{"compound": "h-YMO", "space_group": "P6_3cm", "method": "SCAN", "computed bandgap [eV]": 1.2, "experiment": "optical gap 1.35 eV (powder, absorption edge)"}
{"compound": "bixbyite-type thulium sesquisulfide", "method": "rev-vdW-DF2", "remark": "4f levels left out", "computed bandgap [eV]": 2.2, "experiment": "Tm2S3 (cubic): band gap 2.43 eV"}
{"compound": "alpha-trizinc diphosphide", "method": "r2SCAN+D3", "computed bandgap [eV]": 0.7, "experiment": "band gap 1.5 eV"}
{"compound": "Ba3NiTa2O9", "space_group": "P-3m1", "method": "hybrid DFT (HSE06)", "computed bandgap [eV]": 5.0}
{"compound": "orthorhombic antimony sulfide bromide", "space_group": "Pnma", "method": "optB88-vdW", "computed bandgap [eV]": 1.7, "experiment": "band gap 2.22 eV"}
{"compound": "cubic yttrium scandium aluminium garnet", "space_group": "Ia-3d", "system": "at the r2SCAN geometry", "method": "r2SCANh", "computed bandgap [eV]": 5.9, "experiment": "band gap 6.0 eV (garnet, 298 K)"}
{"compound": "orthorhombic HgTlCl3", "space_group": "Pnma", "system": "at the r2SCAN+rVV10 geometry", "method": "hybrid DFT (HSE06)", "computed bandgap [eV]": 3.5, "experiment": "band gap 2.74 eV (single crystal, 292 K, optical absorption edge)"}
{"compound": "tetragonal Ag2KSbS4", "space_group": "I-42m", "method": "RPBE", "computed bandgap [eV]": 0.7}